Simulation summary

PET-OMat-S (machine-learned potential) predicts that SrAg₂GeS₃Se [P2₁] has a formation energy of -0.7 eV/atom.

rev-vdW-DF2 gives MgAl₂Se₄ [R3̄m] a formation energy of -1.0 eV/atom.

DFT-LDA gives Ta2PdNiSi4 [Pm] (remark: doubtful: it includes the strain energy of another functional's geometry) a formation energy of -0.4 eV/atom.

GGA-PBEsol predicts that Mg₂Pb₅S₅Se₂ [Cm] has a formation energy of -0.8 eV/atom.

PET-MAD-S 1.6+D3(BJ) (machine-learned potential) predicts that K₂ScTlF₆ [R3] has a formation energy of -3.4 eV/atom.

GGA-PBEsol predicts that HfNbCoSi2 [I-4m2] has a formation energy of -0.2 eV/atom.

PET-OMat-S (machine-learned potential) predicts that MnCr₃Ga₄ [P4/mmm] has a formation energy of 0.1 eV/atom.

r²SCAN predicts that Mg₂YBiO₆ [R3] has a formation energy of -2.5 eV/atom.

HSE gives VNiBi [P6₃/mmc] (remark: not the ground state; doubtful: it includes the strain energy of another functional's geometry) a formation energy of 0.0 eV/atom.

HSE06+D3(BJ) predicts that 2H-TaS₂ [P6₃/mmc] (remark: doubtful: it includes the strain energy of another functional's geometry) has a formation energy of -1.2 eV/atom. In experiments on TaS2 (P63/mmc), the formation enthalpy is -354 kJ/mol (powder, Kubaschewski's thermochemical tables).

HSE predicts that ordered Zr₀.₇₅Ti₀.₂₅Se₂ [P4̄3m] has a formation energy of -1.2 eV/atom.

OFR2 gives Zr₄HfC₄ [I4/m] (remark: doubtful: it includes the strain energy of another functional's geometry) a formation energy of -1.0 eV/atom.